Formula; Symmetry; System; Method; Result; measured
AcICl3; P2_1/m; -; HSE06 hybrid DFT; calculated energy gap 2.20 eV; -
Al3CrO6; R3; -; r2SCAN+U; "modulus of rigidity (G) 152.2 GPa; tensile modulus 379 GPa"; -
La2Os2Ir3B4; Fmmm; -; DFT (PBE); volume 14.6 Å3/atom; -
K2LiLaBi2; P-4m2; -; HSE06 hybrid DFT; calculated minimum direct band gap 1.47 eV; -
Cs5CoO4; I-4; -; DFT (PBE); volume 37.1 Å3/atom; -
quartz-type aluminum orthoarsenate; -; -; r2SCAN meta-GGA; "theoretical density 3.34 g/cm^3; ΔE vs. competing phases -91 meV per atom; E_coh 5.15 eV per atom"; density = 3.25 g/cm³ (trigonal, 298 K)
SrPb2(PF6)F5; P1; gap: HSE06, wavelength: 589, thickness: 500; an independent-particle absorption spectrum (r2SCAN+rVV10, shifted to HSE06's gap); Abbe coefficient 51.3; -
Pt2Xe3F14; P-1; -; r2SCAN+D4; total magnetic moment per atom 0.00 μB/atom; -
RbAu2Br7; C2; -; r2SCAN+rVV10; volume 32.7 Å3/atom; -
BaHgPb; P6_3/mmc; -; r2SCAN+rVV10; "modulus of rigidity (G) 18 GPa; tensile modulus 46 GPa"; -
Li2BeO2; Ibam; -; AFQMC on cohesion (with the RPA's size correction); "E_coh (AFQMC) 4.86 eV per atom; fraction of the cohesive energy due to electron correlation 29 %"; -
NH4Cl5; Imm2; -; r2SCAN+D4; theoretical density 1.63 g/cm^3; -
Na3SrMnO5; P1; double counting: following, kelvin: 1200; PBEsol+DMFT at 1200 K; DMFT magnetic-ion character of the band-edge states (lesser of the two edge values, 0 if there is no gap or a broad band defines it) 49 %; -
K2COS2·2H2O; C2; -; G0W0 from HSE06; "min. Eg^dir (G0W0, HSE06 start) 5.96 eV; Eg^dir − Eg (HSE06+G0W0) 0.00 eV"; -
Ag7Ni2Cl11; C2/m; -; r2SCAN+U; calculated minimum direct band gap 1.45 eV; -
Eu2FeO4; I4/mmm; -; r2SCAN+rVV10; "highest magnetic moment on any atom 6.34 Bohr magnetons; spontaneous magnetization 1.15 T; unsigned degree of spin polarisation at EF 89 %; lowest energy among non-FM spin configurations, referenced to FM -45 meV per magnetic atom"; -
Hf2Pt2InSb; I-42d; -; DFT (PBE); total magnetic moment per atom 0.00 μB/atom; -
plumbic oxide; I4_1/amd; -; HSE06 hybrid DFT; calculated energy gap 0.66 eV; PbO2 (β, P42/mnm): optical gap = 1.7 eV
LuYN2; P4/mmm; -; HSE06 hybrid DFT; calculated energy gap 0.99 eV; -
ordered Cs0.8K0.2Au; R-3m; -; DFT (PBE); "theoretical density 5.31 g/cm^3; ΔE vs. competing phases 18 meV per atom; E_coh 2.19 eV per atom"; -
Ba3La2Cu4O11; I4mm; -; r2SCAN meta-GGA; total magnetic moment per atom 0.00 μB/atom; -
EuPdAl2; Cmcm; -; r2SCAN meta-GGA; bulk modulus K 59 GPa; -
CaRh5Ge3; Cmcm; -; r2SCAN meta-GGA; calculated energy gap 0.00 eV; -
cubic tricesium antimonide; -; -; DFT (PBE); total magnetic moment per atom 0.00 μB/atom; -
Cs3LuBr6; P2_1/c; -; DFT (PBE); "theoretical density 3.87 g/cm^3; E_coh 3.33 eV per atom"; -
calcium hafnium oxide; Cmcm; -; r2SCAN meta-GGA; "theoretical density 7.12 g/cm^3; ΔE vs. competing phases 65 meV per atom; E_coh 6.98 eV per atom"; -
platinic oxide; Pa-3; -; HSE06+D3; "calculated minimum direct band gap 1.75 eV; theoretical density 13.16 g/cm^3; ΔE vs. competing phases 37 meV per atom"; PtO2 (P-3m1): density = 10.2 g/cm³
Cs2Co2O5; R-3c; -; r2SCAN meta-GGA; "highest magnetic moment on any atom 2.64 Bohr magnetons; spontaneous magnetization 0.00 T; lowest energy among non-FM spin configurations, referenced to FM -577.2 meV per magnetic atom"; -
monoclinic potassium hexabromotellurate(IV); -; -; HSE06 hybrid DFT; calculated energy gap 2.76 eV; optical gap = 2.17 eV (optical)
CoTiVS4; Imma; -; r2SCAN meta-GGA; "theoretical density 3.82 g/cm^3; ΔE vs. competing phases 18 meV per atom; E_coh 4.88 eV per atom; electronic density of states at the Fermi level N(EF) 0.40 per eV per atom"; -
LiHgMoO4; P-1; element: Li; r2SCAN meta-GGA; "average Li binding energy 3.73 eV per atom; average potential vs. Li metal for complete Li removal 3.73 V; (V_filled − V_empty)/V_empty for Li insertion 25.5 %; decomposition energy after full lithium extraction (negative if stable) 59 meV per atom"; -
ramsdellite TiO2; Pnma; -; r2SCAN+rVV10; formation energy from the elements -3.32 eV per atom; TiO2 (phase not stated): formation enthalpy = -218 kcal/mol (298 K)